Simulation summary

Within DD-PBE0 on r2SCAN geometries, an extra La atom in hydrogenated amorphous silicon, with 10% H (Fermi level at mid-gap) (remark: not checked against measurements; a learned potential made the glass) is found to have a lowest-energy charge state of 1 e. Within optB88-vdW//rev-vdW-DF2, the surface reaction NHN_ads → NH_ads + N_ads on single-crystal Mo(321) (remark: not checked against measurements) is found to have an energy of reaction with all species adsorbed separately of -2.19 eV. Within hybrid DFT (HSE06), N on O's site next to N on O's site in α-quartz SiO2 (P3221) (charge -1, spin 1/2, about C1 symmetry, nucleus: O with 2 Si at 1.60 to 1.63 Å, 2.68 Å from the atom with the most spin) (remark: HSE06, which gave the structure, may spread the hole too far) is found to have a l = 1 component of the spin population in the atom's PAW sphere of 0.017 electrons. Within r2SCAN+rVV10//rev-vdW-DF2, NbZn₂ Laves phase (remark: not checked against measurements) is found to have an enthalpy of formation at 298 K (harmonic approximation) of -0.243 eV/atom. Within r2SCAN+rVV10//rev-vdW-DF2, CH3Br adsorbed on Si-terminated Mo3Si(110) (remark: the same calculation in rev-vdW-DF2 missed its lab check on binding energies) is found to have a harmonic Gibbs free energy of adsorption at 10 Pa and 200 °C of 0.48 eV, a harmonic Gibbs free energy of adsorption at 10 Pa and 300 °C of 0.70 eV and a harmonic Gibbs free energy of adsorption at 10 Pa and 400 °C of 0.92 eV. Within DFT (r2SCAN), H interstitial in low-density amorphous InGaZnO₄ (5.24 g/cm³) (Δμ = 0 relative to ½H₂, E_F = CBM, sample 2 with 168 atoms) (remark: a learned potential made the glass; not checked against measurements; the trap may ionise in a larger cell) is found to have a ΔE_f of OH adjacent to two trapped electrons at its lowest-energy site (q = -1) of 0.26 eV. Within a collision-limit estimate on ωB97M(2)//PBE0-D3(BJ), the gas-phase reaction InMe2(NEtMe) → InMe(NEtMe) + Me (remark: not checked against measurements) is found to have a log10 of the upper-bound first-order rate constant (s⁻¹) in the high-pressure limit at 200 °C of -12.1, a log10 of the upper-bound first-order rate constant (s⁻¹) in the high-pressure limit at 300 °C of -6.8 and a log10 of the upper-bound first-order rate constant (s⁻¹) in the high-pressure limit at 400 °C of -3.1. WOI3 adsorbed on Si-terminated tetragonal WSi2(112) was studied in detailed balance with unit sticking on RPBE//rev-vdW-DF2 (remark: the same calculation in rev-vdW-DF2 missed its lab check on binding energies; the surface itself rearranges; some starts fell apart, so it may be short-lived), where its log10 k_des(200 °C) in s⁻¹ equals 0.9, its log10 k_des(300 °C) in s⁻¹ equals 4.1 and its log10 k_des(400 °C) in s⁻¹ equals 6.3. a slab model of the orthorhombic Pca21 HfO₂ (011) surface (free-standing, 8 cation layers) (polar c axis, 3 O adsorbed as peroxide per 37 Å² cell on each surface) was studied in r2SCAN+rVV10 (remark: not checked against measurements), where its separation of cation layers 1 and 2 (layer 1 at the face with positive polarization charge) equals 1.629 Å, its separation of cation layers 2 and 3 (layer 1 at the face with positive polarization charge) equals 1.872 Å, its separation of cation layers 3 and 4 (layer 1 at the face with positive polarization charge) equals 1.763 Å, its separation of cation layers 4 and 5 (layer 1 at the face with positive polarization charge) equals 1.814 Å, its separation of cation layers 5 and 6 (layer 1 at the face with positive polarization charge) equals 1.760 Å and its separation of cation layers 6 and 7 (layer 1 at the face with positive polarization charge) equals 1.931 Å. The band of the Si-Si stretch of SiH2 bonded to two Si (mixed with the Si-Si stretch of SiH3 bonded to Si; motion of the slab's own bonds; one mode per cell) at the reacting site after the step Si2H6(g) → Si2H5* + H* (at the two atoms of one dimer (bare Si and bare Si)) on clean Si0.25Ge0.75(001)-2×1 (2.5 nm² cell) was studied in rev-vdW-DF2 (remark: the product may have lower forms), where its average bond length for the stretching mode equals 2.347 Å. orthorhombic perovskite SrNbO₃ (axes a < c < b) was studied in DFT (r2SCAN), where its a-axis length equals 5.688 Å, its b-axis length equals 8.077 Å and its lattice constant c equals 5.694 Å. In the lab, it shows a = 5.689 Å (orthorhombic perovskite, powder, a, setting, diffraction, on the paper's own axes). the gas-phase reaction Ta(NtBu)Me3 → Ta(NtBu)Me2 + Me was studied in ωB97M-V//PBE0-D3(BJ), where its bond-breaking enthalpy at 298 K equals 341.7 kJ mol⁻¹, its Gibbs energy change on reaction at 298 K and 1 bar equals 293 kJ mol⁻¹, its Gibbs energy change on reaction at 500 K and 1 bar equals 258 kJ mol⁻¹ and its Gibbs energy change on reaction at 700 K and 1 bar equals 224 kJ mol⁻¹.